Computed values

| crystal | symmetry | case | functional | remark | result | measured |
|---|---|---|---|---|---|---|
| orthorhombic AuAg4In | Cmmm, no. 65 | (100) surface, d_slab = 4.1 Å | r2SCAN+SOC | doubtful: the k-mesh, or the interpolation on it, may be too coarse | work function φ 4.22 eV | - |
| Ba2CuF6 | Cmce | neutral Cu vacancy, 36-atom cell | DFT-HSE06 | - | computed largest Eg near the Fermi energy 2.516 eV; computed ε(lowest unoccupied) − ε(highest occupied) 0.779 eV; total magnetic moment per cell 3 Bohr magnetons; maximum site-projected spin moment 1.201 Bohr magnetons | - |
| hexagonal Nb4ZnSnC2 | P-6m2, no. 187 | neutral C-site vacancy (VC), 32 atoms per supercell | DFT-HSE06 | - | mean density of states in a window of roughly ±0.4 eV centred on EF 0.436 states/eV per atom | - |
| triclinic Rb2Li2SiO4 | P-1, no. 2 | - | DFT-r2SCAN | - | formation energy per atom -2.44 eV/atom | - |
| tetragonal U2Rh2In | P4/mbm, no. 127 | Rh-site Pt (PtRh), x_Pt = 25% | DFT-HSE06 | - | mean density of states in a window of roughly ±0.4 eV centred on EF 0.601 states/eV per atom; spin polarization ratio near the Fermi energy 15.84 %; total magnetic moment per cell 9.026 Bohr magnetons; maximum site-projected spin moment 2.034 Bohr magnetons | - |
| cubic Rb2NbI6 | Fm-3m, no. 225 | - | DFT-r2SCAN | - | volume per atom 42.2 Å³/atom | - |
| hexagonal LuCuSi | P63/mmc, no. 194 | - | DFT-r2SCAN | - | a-axis length 4.061 Å; lattice constant c 7.291 Å | a = 4.13, c = 7.04 Å (diffraction) |
| orthorhombic RbK2Cl3 | Immm, no. 71 | (010) surface, d_slab = 12.7 Å | DFT (LDA) | - | ionisation energy 6.34 eV | - |
| tetragonal RuIr2Co | I-4m2, no. 119 | Ir-site Ag (AgIr) (site 1 of 2), substitution level 1/16 | PBEsol+DMFT | - | largest persistent d-electron local moment in the paramagnet 0.436 Bohr magnetons; largest instantaneous d-shell moment m_inst 1.567 Bohr magnetons | - |
| FeRh4Si2 | R-3m | (10-11) surface, 6.9 Å film | DFT-HSE06 | - | computed band gap 0.00 eV | - |
| K2SrZn2Se3S | Cm | - | SevenNet-0+D3(BJ) (machine-learned potential) | doubtful: the cell and its end members may not have kept one structure | K2SrZn2S4–K2SrZn2Se4 mixing energy (C2/m endmembers as reference) 7.279 meV/atom | - |
| orthorhombic Ag3SiTe4 | Pmn21, no. 31 | neutral Ag-site vacancy (VAg) (site 1 of 2), 32 atoms per supercell | DFT-HSE06 | - | mean density of states in a window of roughly ±0.4 eV centred on EF 0.488 states/eV per atom | - |
| tetragonal CrCo2GaC | P4/mmm, no. 123 | neutral Ga-site vacancy (VGa), 30-atom supercell, referenced to the pure elements | DFT-r2SCAN | doubtful | E_f 1.66 eV | - |
| trigonal RaGaAs | P3m1, no. 156 | - | PET-MAD-S 1.6 (machine-learned potential) | - | formation energy per atom -0.67 eV/atom | - |
| tetragonal MnPd4Cu3 | P4/mmm, no. 123 | - | DFT-PBEsol | not the ground state | mean density of states in a window of roughly ±0.4 eV centred on EF 0.498 states/eV per atom; spin polarization ratio near the Fermi energy 13.28 %; maximum site-projected spin moment 3.873 Bohr magnetons | - |
| tetragonal RuRh2 | I4/mmm, no. 139 | neutral Ru-site vacancy (VRu), 27-atom cell, Ru-rich growth conditions | MS-B86bl | doubtful: it includes the strain energy of another functional's geometry | E_f 2.55 eV | - |